## MnCu2Al Heusler alloy (space group Fm-3m)
AM05 results
net spin moment: 0.87 μ_B/atom
lab value: saturation moment per atom 0.95 μB (moment per Mn)

## TiMn2Ga intermetallic (space group Fm-3m), -2.4% equibiaxial strain in (001)
r2SCAN+rVV10 results
remark: doubtful
net spin moment: 1.10 μ_B/atom

## Ta2Mo2Se5Te3 (space group P3m1)
N12-SX results
net spin moment: 0.08 μ_B/atom

## Co2AgAl intermetallic (space group P3m1)
DFT-HSE06 results
net spin moment: 1.03 μ_B/atom

## Co2TiAl intermetallic (space group P4/mmm)
LAK results
remark: doubtful
net spin moment: 0.25 μ_B/atom
lab value: Co2TiAl (L2_1, Fm-3m): saturation moment per atom 0.177 μB

## Ti2FeIr2PdAl2 (space group P-4m2), +2% biaxial strain in the (001) plane, other dimensions held
AM05 results
net spin moment: 0.07 μ_B/atom

## VS2 (vanadium sulfide) (space group R-3m), with the lattice vectors of NbS2
DFT-r2SCAN results
net spin moment: 0.33 μ_B/atom

## NiCu2Pt intermetallic (space group P4/mmm), with the lattice vectors of NiCu2In
r2SCAN-L results
net spin moment: 0.01 μ_B/atom

## Fe2CoGe (space group P4/mmm)
HISS results
net spin moment: 2.00 μ_B/atom
lab value: Fe2CoGe (F-43m): saturation moment per atom 1.25 μB (polycrystal, 5 K, SQUID magnetometry at 5 T)

## Au2RuBr6 (space group R-3)
optB88-vdW results
net spin moment: 0.06 μ_B/atom

## Fr2MoAgI6 (francium molybdenum silver iodide) (space group Fm-3m)
optPBE-vdW results
net spin moment: 0.30 μ_B/atom

## VRhPtZn intermetallic (space group I-4m2)
r2SCAN+D3(BJ)-ATM results
net spin moment: 0.23 μ_B/atom

## Sr2RuBO6 (space group Fm-3m)
HSE12s results
remark: not the ground state
net spin moment: 0.30 μ_B/atom

## CdMoF6 (cadmium molybdenum fluoride) (space group R-3), with the lattice vectors of ZnMoF6
DFT-r2SCAN results
net spin moment: 0.25 μ_B/atom

## Heusler Co2MnGa (space group Fm-3m), uniaxial strain ∥ [110]: -0.8%
DFT (LDA) results
net spin moment: 1.02 μ_B/atom
lab value: unstrained Co2MnGa (L21, Fm-3m): saturation moment per atom 1.01 μB (spontaneous magnetisation at 4.2 or 5 K)

## CoNi3Ag2 intermetallic (space group P2/m)
LDA (VWN) results
net spin moment: 0.54 μ_B/atom

## MgMn2Se2Te (space group Imm2), on the lattice of MgZn2Se2Te
DFT (LDA) results
net spin moment: 1.66 μ_B/atom

## orthorhombic CuGeO3 (space group Pmma)
rVV10 results
remark: not the ground state
net spin moment: 0.20 μ_B/atom

## CoNi3 intermetallic (space group R-3m), +2.4% equibiaxial strain in (0001)
DFT-HSE06 results
net spin moment: 1.18 μ_B/atom
lab value: unstrained CoNi3 (alloy, Fm-3m): saturation moment per atom 0.9625 μB (magnetic induction)

## Ba2GdSbO6 double perovskite
r2SCAN+SOC results
net spin moment: 0.70 μ_B/atom

## VMo2S3Se3 (space group P3m1)
TASK results
remark: doubtful
net spin moment: 0.13 μ_B/atom

## Fe2InB2 (iron indium boride) (space group Cmmm)
PBEsol+SOC results
net spin moment: 0.00 μ_B/atom

## AgScMnCl6 (silver scandium manganese chloride) (space group P312)
PBEsol+SOC results
net spin moment: 0.56 μ_B/atom

## CoPdNi2 intermetallic (space group R3m), +1.2% equibiaxial strain in (0001)
DFT-PBEsol results
net spin moment: 0.87 μ_B/atom